DFT results

With r²SCAN, we obtain for BaSr3Sn4O12 in No. 6 a calculated E_g of 2.4 eV.

Calculations on Li2Ba2CeO5 in C2/m with HSE06 yield a calculated E_g of 4.2 eV.

With HSE06, we obtain for Sn2SeS in No. 26 a calculated E_g of 0.9 eV.

With r2SCAN+rVV10, we obtain for NiZnGa in P42/mmc a calculated E_g of 0.0 eV.

With r2SCAN+rVV10, we obtain for inverse spinel Zn2SnO4 in No. 74 a calculated E_g of 1.6 eV.

Calculations on MoSiO5 in No. 15 with HSE06 yield a calculated E_g of 3.7 eV.

Calculations on Ag2CdGeS4 in No. 31 with DD-RSH-CAM with spin-orbit coupling yield a calculated E_g of 2.3 eV. Measurements on Ag2CdGeS4 (orthorhombic) find a band gap of 2.32 eV.

Calculations on Zn3N2 in No. 206 with HSE06 yield a calculated E_g of 0.9 eV. Experiment gives Zn3N2 (anti-bixbyite, Ia-3) an optical gap of 1.49 eV (direct; sputtered polycrystalline film with about 5 at.% oxygen, Tauc plot).

With QSGW, we obtain for BiAsTeSe2 in No. 160 a calculated E_g of 0.6 eV.

Calculations on Li2Ta4O11 in No. 167 with r2SCAN+rVV10 yield a calculated E_g of 4.0 eV.

With r²SCAN, we obtain for Y36W5SbO72 in No. 2 a calculated E_g of 0.0 eV.

Calculations on La3SiO2N3 in Fmm2 with HSE06 yield a calculated E_g of 2.5 eV.

With HSE06, we obtain for Ba4Ge2O in No. 11 a calculated E_g of 0.0 eV.

With HSE06, we obtain for Cd2Zn2Te3Se in No. 5 a calculated E_g of 1.8 eV.

With HSE06, we obtain for Li2CdGeO4 in No. 31 a calculated E_g of 4.2 eV.

Calculations on Li2In2SiSe6 in No. 9 with HSE06 yield a calculated E_g of 2.5 eV. Measurements on it find an optical gap of 2.54 eV (at an unstated temperature).

Calculations on Ca2SnGeSi2O10 in P-1 with r²SCAN yield a calculated E_g of 4.4 eV.

Calculations on CrFeAs4 in No. 10 with r²SCAN yield a calculated E_g of 0.0 eV.

Calculations on Pb8RhGe7F48 in No. 2 with PBE0 yield a calculated E_g of 3.2 eV.

Calculations on Hf5ZrN3 in C2/m with HSE06 yield a calculated E_g of 0.0 eV.

With r²SCAN, we obtain for Hf2ReAg in No. 225 a calculated E_g of 0.0 eV.

Calculations on AgCdInS3 in No. 8 with HSE06+D3 yield a calculated E_g of 1.3 eV.

With HSE06, we obtain for BaCaPb in Pnma a calculated E_g of 0.6 eV.

With HSE06, we obtain for Ca2CuZn2P3 in No. 194 a calculated E_g of 0.9 eV.